First-principles data

- chalcopyrite ZnSiP2 (space group I-42d), (102) surface: r²SCAN γ_surf 1.01 J/m²
- KBa3Sr4Ta2V6O24 (space group R-3m), double counting: following, bands: r2scan, kelvin: 600: r2SCAN+DMFT at 600 K, paramagnetic Eg (DMFT, paramagnetic) 0.0 eV, DMFT long-time local moment along one axis in the paramagnetic state, maximum over sites 0.72 Bohr magnetons, maximum DMFT instantaneous local moment √⟨m_z²⟩ 1.62 Bohr magnetons
- Mn2GeWO6 (space group No. 2): HSE E_f -1.82 eV atom⁻¹
- KBrO3 (space group No. 160): r²SCAN atomic volume 16.9 Å³ per atom; vs experiment: volume = 16.95 Å³/atom (diffraction)
- Ni3Sc3Y2 (space group No. 56): r²SCAN ρ 5.06 g/cm3, signed distance to the hull of all other phases (positive above) 53 meV per atom, E_coh per atom 4.58 eV atom⁻¹, density of states at the Fermi level 0.76 per eV per atom
- AuPtO4 (space group No. 166): r²SCAN ρ 9.80 g/cm3, E_coh per atom 3.67 eV atom⁻¹, density of states at the Fermi level 0.111 per eV per atom
- WBaC2 (space group No. 1): r2SCAN+rVV10 atomic volume 18.8 Å³ per atom
- Zn2CaO3 (space group No. 156): r²SCAN calculated VBM–CBM gap 0.00 eV